Simulation summary

VPt₅Ag₂ (#139) was studied in GGA-PBEsol, where its B_0 equals 221 GPa.

Sr₂GeO₂Se₂ (#12) was studied in MACE-MPA-0 (machine-learned potential), where its B_0 equals 52 GPa.

Within MACE-MPA-0 (machine-learned potential), NpS₂ (#129) is found to have a B_0 of 86 GPa.

Within SevenNet-0 (machine-learned potential), Lu3Si5N9O (Pbcm) is found to have a B_0 of 176 GPa.

Within GGA-PBEsol, Ta2NbRe4 (C2/m) is found to have a B_0 of 304 GPa.

Mg₄LaIn₃ (#123) was studied in PET-OMat-S (machine-learned potential), where its B_0 equals 41 GPa.

Au3Cu3Ga2 (Pmmm) was studied in GGA-PBEsol, where its B_0 equals 152 GPa.

Within HSE, LaPdGaSi (#63) is found to have a B_0 of 98 GPa.

Within r²SCAN, Cu₂AuIn₄ (#12) is found to have a B_0 of 79 GPa.

V₂Mn₄GeSi (#107) was studied in GGA-PBEsol, where its B_0 equals 240 GPa.

Bi (#139) was studied in PET-MAD-S 1.6 (machine-learned potential), where its B_0 equals 56 GPa. In experiments on Bi (R-3m), the bulk modulus is 31.5 GPa (298 K, isothermal).

Within PET-MAD-S 1.6 (machine-learned potential), Cd₃Zn₃S₂Se₄ (#6) is found to have a B_0 of 57 GPa.

Within PET-OMat-S (machine-learned potential), Hf₃VO₈ (#166) is found to have a B_0 of 245 GPa.

Na₂LaScTe₄ (#10) (on the lattice of Na2YScTe4) was studied in PET-OMat-S (machine-learned potential), where its B_0 equals 36 GPa.

Within PET-MAD-S 1.6 (machine-learned potential), NaYPo₂ (#166) is found to have a B_0 of 28 GPa.

Within HSE, Ti6Ge2Pt (P-62m) is found to have a B_0 of 152 GPa.

Cu₂InSn (#59) (started as Pmmn) was studied in GGA-PBEsol, where its B_0 equals 92 GPa.

SnGe₁₂Si (#160) was studied in PET-OMAD-S (machine-learned potential), where its B_0 equals 61 GPa.

Within MACE-MPA-0 (machine-learned potential), Ti₄ZnCd (#59) is found to have a B_0 of 102 GPa.

Within GGA-PBEsol, AuPbSeF (P4/nmm) is found to have a B_0 of 74 GPa.

Li₄In₂Al₂Se₃S₅ (#1) was studied in PET-MAD-S 1.6+D3(BJ) (machine-learned potential), where its B_0 equals 43 GPa.

Within GGA-PBEsol, Sc₂Rh₄Pd₂B (#139) is found to have a B_0 of 204 GPa.

columbite TiO₂ was studied in GGA-PBEsol, where its B_0 equals 222 GPa. When it is measured, the bulk modulus is 206 GPa (quasi-hydrostatic compression in a laser-heated diamond anvil cell).

Within PET-MAD-S 1.6 (machine-learned potential), Ca₂Sr₂SiGe (#115) is found to have a B_0 of 34 GPa.